Computed values

Q: What does r²SCAN give for Cu$_{2}$HgO$_{4}$ (I4$_{1}$/a, #88)?
A: The magnetic moment is 0.00 μB per atom.

Task: estimate the r²SCAN+rVV10 result for Cu$_{2}$HgSiSe$_{4}$ (I$\bar{4}$2m, #121).
Answer: magnetic moment 0.00 μB per atom

Q: What does r²SCAN give for Zr$_{3}$AlO (Cmcm, #63)?
A: The volume is 17.2 Å³ per atom.

Task: estimate the r²SCAN+U result for Sr$_{12}$HgCo$_{5}$Si$_{12}$O$_{42}$ (P1, #1).
Answer: calculated band gap 3.01 eV

Q: What does r²SCAN give for a neutral vacancy on the H sublattice (V$_{\mathrm{H}}$) in Ti$_{2}$CH (R$\bar{3}$m, #166)?
A: The change of the net moment by a vacancy is 0.29 μB.

Task: estimate the r²SCAN result for TmNi2Ge2 (I4/mmm) (remark: 4f moments left out).
Answer: magnetic moment 0.00 μB per atom

Q: What does r²SCAN give for Sc$_{3}$TiO$_{6}$ (R$\bar{3}$, #148)?
A: The calculated least direct gap is 0.57 eV.

Q: What does r²SCAN give for BiGaO$_{4}$ (Cmmm, #65)?
A: The formation energy is -1.35 eV per atom.

Task: estimate the r²SCAN result for Cr2B (I4/mcm).
Answer: magnetic moment 0.00 μB per atom

Task: estimate the r²SCAN result for a Zr$_{2}$O(0001) slab (P$\bar{3}$1m, #162).
Answer: surface energy 1.68 J/m²

Q: What does r²SCAN give for the (10-1) surface of La2MgTiO6 (P21/c)?
A: The surface energy is 1.32 J/m².

Q: What does optB86b-vdW give for bismuth oxyselenide (I4/mmm, #139)?
A: The formation energy is -1.08 eV per atom.
Experiment gives Bi2O2Se (I4/mmm) a formation enthalpy of -437.7 kJ/mol, or -0.9072 eV/atom (298 K, temperature dependence of measured decomposition pressure).

Q: What does the study of a defect (r²SCAN, against HSE06's band edges) give for a substitutional Sc impurity at the Zr site (Sc$_{\mathrm{Zr}}$) in zirconium(IV) oxide (Pca2$_{1}$, #29)?
A: The dopant's formation energy in mid-gap is -0.15 eV.

Task: estimate the DD-r²SCANH with spin-orbit coupling result for CuCd$_{2}$InS$_{4}$ (I$\bar{4}$2m, #121).
Answer: calculated band gap 1.54 eV

Task: estimate the r²SCAN+rVV10 result for a Ba$_{2}$Cu$_{2}$Cd$_{2}$S$_{5}$(10$\bar{1}$) slab (C2/m, #12).
Answer: surface energy 0.53 J/m²

Q: What does r²SCAN give for a KCdAsO$_{4}$(110) slab (Pnma, #62) (remark: perhaps lowered by a distortion)?
A: The surface energy is 0.57 J/m².

Q: What does DD-RSH-CAM with spin-orbit coupling give for MgZn$_{3}$Te$_{4}$ (I$\bar{4}$2m, #121)?
A: The calculated band gap is 2.70 eV.
In experiments on MgZn3Te4 (alloy, F-43m), the band gap is 2.4 eV (UV-vis-NIR transmittance).

Q: What does r²SCAN+rVV10 give for an AgRhS$_{2}$(100) slab (P2$_{1}$/m, #11)?
A: The semilocal electron affinity is 4.90 eV and the semilocal ionisation energy is 5.79 eV.

Task: estimate the DD-r²SCANH with spin-orbit coupling result for Ag2 Cu1 Ta1 Te4 (P$\bar{4}$2m).
Answer: excess of the least direct gap over the band gap by DD-r2SCANH 0.51 eV

Q: What does r²SCAN give for Sr$_{2}$Au$_{3}$Bi (Imm2, #44)?
A: The mean energy of a set of vacancies is 0.93 eV.

Q: What does r²SCAN give for Gd$_{2}$Zn$_{6}$Ge$_{3}$ (P$\bar{6}$2m, #189)?
A: The bulk modulus is 88 GPa.

Q: What does r²SCAN give for the (01-14) surface of Sc3AgGa2 (P-3m1)?
A: The surface energy is 1.29 J/m².

Q: What does r²SCAN give for a ScTi$_{2}$O$_{5}$(310) slab (C2/c, #15)?
A: The work function is 3.58 eV.

Q: What does r²SCAN give for a cubic perovskite RbPaO$_{3}$(100) slab?
A: The ionization energy is 4.27 eV.